compound & symmetry & system & theory & remark & result & experiment \\
\hline
Pd$_{6}$GeBi & R$\bar{3}$m & - & LDA (VWN) & - & electronic DOS in a window of about ±0.2 eV centered on the Fermi energy 0.590 states/eV per atom & - \\
W$_{6}$Cr$_{7}$ & R$\bar{3}$m & - & PBE & - & lattice constant a 4.821 Å; unit cell dimension c 26.64 Å; crystal density 13.63 g/cm^3; average nearest-neighbor distance ⟨d$_{NN}$⟩ 2.530 Å & - \\
tetragonal PbTiO3 & P4mm & - & PBEsol & - & crystal density 7.920 g/cm^3; average nearest-neighbor distance ⟨d$_{NN}$⟩ 1.991 Å; lattice constant a 3.861 Å; minimum distance from Pb to any other atom 2.493 Å & density 7.9 g/cm³ (single crystal), a = 3.904, c = 4.157 Å (295 K, experimental ambient value quoted from Joseph et al.) \\
CuAuNiGa & F-43m & - & SevenNet-l3i5 (machine-learned potential) & - & E$_{form}$ -0.12 eV per atom & - \\
TiNiIn & Amm2 & keeping the TiNiAl lattice & LDA & - & electronic DOS in a window of about ±0.4 eV centered on the Fermi energy 0.945 states/eV per atom; spin polarization near E$_{F}$ 4.05 %; largest on-site spin moment 0.420 Bohr magnetons & - \\
HfGe$_{2}$SiO$_{8}$ & Pmmm & under 7.5 GPa & r²SCAN & - & average electron effective mass 0.42 mₑ & - \\
Sn2GeSi & P21/m & - & PBEsol & - & atomic volume 27.7 Å³ per atom & - \\
ordered ZnSnP$_{1.5}$As$_{0.5}$ & C2 & +2% equibiaxial strain in (010) & PBEsol+U & - & average electron effective mass 0.06 mₑ & - \\
SnWO5 & Cc & -2% uniaxial strain along [010] & r²SCAN & doubtful & reciprocal of the direction-averaged inverse hole effective mass 7.382 mₑ & - \\
Ge$_{4}$Bi$_{3}$SbTe$_{10}$ & Pm & - & PET-MAD-S 1.6 (machine-learned potential) & - & atomic volume 33.1 Å³ per atom & - \\
gamma-CuTi-type ZrAg & - & - & PBE & - & electronic DOS in a window of about ±0.2 eV centered on the Fermi energy 0.579 states/eV per atom; average Fermi velocity 4.645 10⁵ m/s & - \\
tetragonal CsAuI$_{3}$ & I4/mmm & +1.2% equibiaxial strain in (100) & MACE-MPA-0+D3(BJ) (machine-learned potential) & - & elastic strain energy 0.805 meV atom⁻¹; mean in-plane stress σ$_{∥}$ (positive = tensile) 0.252 GPa & - \\